{"formula": "AgNO3", "sg": "R-3c", "case": "neutral vacant O site, 30-atom cell", "xc": "HSE03", "calculated largest gap near E_F [eV]": 3.392, "calculated HOMO-LUMO energy gap ΔE_HL [eV]": 3.392}
{"formula": "CuInTe2", "sg": "I-42d", "case": "Lu substituting for In, 1 in 8", "xc": "vdW-DF-C09", "calculated largest gap near E_F [eV]": 0.263, "calculated HOMO-LUMO energy gap ΔE_HL [eV]": 0.263, "lab value": "undoped CuInTe2 (chalcopyrite, I-42d): band gap = 0.98 eV"}
{"formula": "zircon LuO4V", "case": "Ga dopant on a vanadium site, 1 in 6", "xc": "MS0", "calculated largest gap near E_F [eV]": 2.552, "calculated HOMO-LUMO energy gap ΔE_HL [eV]": 0.000, "lab value": "undoped LuO4V (I41/amd): band gap = 3.76 eV (optical absorption)"}
{"formula": "BaSc2Te4", "sg": "Cmcm", "case": "Zr dopant on a Sc site, 1 in 8", "xc": "HSE06", "calculated largest gap near E_F [eV]": 0.504, "calculated HOMO-LUMO energy gap ΔE_HL [eV]": 0.000}
{"formula": "Bi4Ta2O11", "sg": "P-1", "case": "Cd substituting for Bi (site 3 of 4), 1 in 8", "xc": "HSE06", "calculated largest gap near E_F [eV]": 2.482, "calculated HOMO-LUMO energy gap ΔE_HL [eV]": 0.930, "net μ_spin per cell [μB]": 1, "largest single-site spin moment (m_max) [μB]": 0.176}
{"formula": "Al4As3Ga2Sb3", "sg": "Pm", "xc": "HSE06", "calculated largest gap near E_F [eV]": 1.157, "calculated HOMO-LUMO energy gap ΔE_HL [eV]": 1.157}
{"formula": "chalcopyrite AgAlS2", "sg": "I-42d", "xc": "HSE06", "calculated largest gap near E_F [eV]": 3.156, "calculated HOMO-LUMO energy gap ΔE_HL [eV]": 3.156, "lab value": "band gap = 3.13 eV (single crystal, room-temperature gap)"}
{"formula": "HfTiS2Se2", "sg": "P3m1", "xc": "HSE06+D3(BJ)", "calculated largest gap near E_F [eV]": 0.749, "calculated HOMO-LUMO energy gap ΔE_HL [eV]": 0.749}
{"formula": "CaFeO6Te", "sg": "P312", "case": "neutral interstitial O, 27-atom cell", "xc": "HSE06", "remark": "doubtful", "calculated largest gap near E_F [eV]": 1.208}
{"formula": "Cu2O4SiZn", "sg": "C2/m", "case": "S dopant on an O site (4-fold site), 1 in 16", "xc": "HSE06", "calculated largest gap near E_F [eV]": 2.565, "calculated HOMO-LUMO energy gap ΔE_HL [eV]": 2.565}
{"formula": "HfSn2GeO8", "sg": "Cm", "case": "neutral O vacancy (site 7 of 8), 36-atom cell", "xc": "HSE06", "calculated largest gap near E_F [eV]": 2.452, "calculated HOMO-LUMO energy gap ΔE_HL [eV]": 2.452}
{"formula": "Re2SeTe3", "sg": "P-1", "case": "neutral Se vacancy, 36-atom cell", "xc": "DD-RSH-CAM", "calculated largest gap near E_F [eV]": 0.449, "calculated HOMO-LUMO energy gap ΔE_HL [eV]": 0.449}
{"formula": "Ba2NbO6Tl", "sg": "R-3", "case": "Na dopant on a Ba site, 1 in 8", "xc": "HSE06", "calculated largest gap near E_F [eV]": 3.260, "calculated HOMO-LUMO energy gap ΔE_HL [eV]": 0.000, "net μ_spin per cell [μB]": 1, "largest single-site spin moment (m_max) [μB]": 0.084}
{"formula": "Ca2Al2O5", "sg": "Ima2", "xc": "MGGAC", "calculated largest gap near E_F [eV]": 4.622, "calculated HOMO-LUMO energy gap ΔE_HL [eV]": 4.622}
{"formula": "Sr2PbO4-type Cd2O4Sn", "case": "Ag dopant on a Cd site, 1 in 8", "xc": "DD-RSH-CAM", "calculated largest gap near E_F [eV]": 3.161, "calculated HOMO-LUMO energy gap ΔE_HL [eV]": 3.161, "net μ_spin per cell [μB]": 1, "largest single-site spin moment (m_max) [μB]": 0.543}
{"formula": "Ba2MnO3", "sg": "C2/c", "xc": "PBEsol", "remark": "not the ground state", "calculated largest gap near E_F [eV]": 0.370, "calculated HOMO-LUMO energy gap ΔE_HL [eV]": 0.370}
{"formula": "STe2Zn3", "sg": "C222", "case": "neutral Te antisite on the Zn site (next to 2 S and 2 Te), 24-atom cell", "xc": "GW (G0W0@r²SCAN)", "calculated largest gap near E_F [eV]": 1.007, "calculated HOMO-LUMO energy gap ΔE_HL [eV]": 1.007}
{"formula": "HP-clinoenstatite MgO3Si", "case": "Sb dopant on a Si site, 25% Sb", "xc": "TASK", "calculated largest gap near E_F [eV]": 2.883, "calculated HOMO-LUMO energy gap ΔE_HL [eV]": 0.901, "lab value": "undoped MgO3Si (enstatite, Pbca): band gap = 8.8 eV (300 K, normal-incidence specular reflectance)"}
{"formula": "Cd2SSe", "sg": "I212121", "xc": "HSE06", "calculated largest gap near E_F [eV]": 1.765, "calculated HOMO-LUMO energy gap ΔE_HL [eV]": 1.765}
{"formula": "Si2CN4", "sg": "Aea2", "xc": "EV93", "calculated largest gap near E_F [eV]": 4.737, "calculated HOMO-LUMO energy gap ΔE_HL [eV]": 4.737}
{"formula": "MgSe4Zn3", "sg": "I-42m", "case": "Cd dopant on a Zn site (site 1 of 2), 1 in 12", "xc": "HSE06", "calculated largest gap near E_F [eV]": 2.546, "calculated HOMO-LUMO energy gap ΔE_HL [eV]": 2.546}
{"formula": "Sr2RuRhO6", "sg": "R-3", "xc": "r²SCAN50", "remark": "doubtful", "calculated largest gap near E_F [eV]": 4.704, "calculated HOMO-LUMO energy gap ΔE_HL [eV]": 4.704}
{"formula": "Cl6ReTl2", "sg": "Fm-3m", "case": "Pb dopant on a Tl site, 1 in 8", "xc": "HSE06+SOC", "remark": "not the ground state; doubtful: the moment doesn't fit the electron count, so bands are partly filled on this k-mesh", "calculated largest gap near E_F [eV]": 1.618, "net μ_spin per cell [μB]": 10.56, "largest single-site spin moment (m_max) [μB]": 2.285, "largest orbital moment magnitude on any atom [μB]": 0.108}
{"formula": "As5Ga5InP", "sg": "Pm", "xc": "B3PW91", "calculated largest gap near E_F [eV]": 1.545, "calculated HOMO-LUMO energy gap ΔE_HL [eV]": 1.545}
{"formula": "Pt2SSe", "sg": "P-4m2", "case": "neutral vacant Se site, 32-atom cell", "xc": "HSE06", "calculated largest gap near E_F [eV]": 1.041, "calculated HOMO-LUMO energy gap ΔE_HL [eV]": 1.041}
{"formula": "3C-CSi", "case": "Au dopant on a Si site, 1 in 27", "xc": "HSE12s", "remark": "doubtful: the moment doesn't fit the electron count, so bands are partly filled on this k-mesh", "calculated largest gap near E_F [eV]": 0.542, "calculated HOMO-LUMO energy gap ΔE_HL [eV]": 0.000, "net μ_spin per cell [μB]": 1.25, "largest single-site spin moment (m_max) [μB]": 0.150, "lab value": "undoped CSi (cubic 3C zincblende, F-43m): band gap = 2.4 eV"}
{"formula": "Cd5S3Se5Zn3", "sg": "P3m1", "case": "Ga dopant on a Cd site (site 1 of 5), 5% Ga", "xc": "HSE06", "calculated largest gap near E_F [eV]": 1.159, "calculated HOMO-LUMO energy gap ΔE_HL [eV]": 0.000}
{"formula": "Br6CdV2", "case": "2D form", "xc": "r²SCAN+rVV10", "calculated largest gap near E_F [eV]": 2.179, "calculated HOMO-LUMO energy gap ΔE_HL [eV]": 2.179}
{"formula": "GeO3Zn ilmenite", "case": "Nb dopant on a Ge site, 7.14% Nb", "xc": "B3LYP", "calculated largest gap near E_F [eV]": 3.367, "calculated HOMO-LUMO energy gap ΔE_HL [eV]": 1.074, "net μ_spin per cell [μB]": 1, "largest single-site spin moment (m_max) [μB]": 0.555}
{"formula": "CdS3TeZn3", "sg": "R3m", "xc": "DD-r²SCANH", "calculated largest gap near E_F [eV]": 2.383, "calculated HOMO-LUMO energy gap ΔE_HL [eV]": 2.383}
{"formula": "Ga8P3As5", "sg": "Cm", "xc": "HSE06", "calculated largest gap near E_F [eV]": 1.857, "calculated HOMO-LUMO energy gap ΔE_HL [eV]": 1.857}
{"formula": "vysotskite (PdS)", "sg": "P42/m", "xc": "HSE06", "calculated largest gap near E_F [eV]": 0.878, "calculated HOMO-LUMO energy gap ΔE_HL [eV]": 0.878, "lab value": "optical gap = 1.6 eV (at an unstated temperature)"}